First-principles data

At the MACE-MPA-0 (machine-learned potential) level, Pd3In2Ge (P6/mmm) shows a volume per atom of 20.3 Å³ per atom. According to r2SCAN meta-GGA, Si4SnGe3 (P1) has a volume per atom of 22.7 Å³ per atom. At the SevenNet-0 (machine-learned potential) level, ordered In₀.₈Al₀.₂P₀.₆Sb₀.₄ (Imm2) shows a volume per atom of 28.8 Å³ per atom. At the r2SCAN+D3(BJ) level, 2H-tantalum disulphide shows a volume per atom of 19.3 Å³ per atom. In the lab, it shows a volume of 19.18 Å³/atom (diffraction).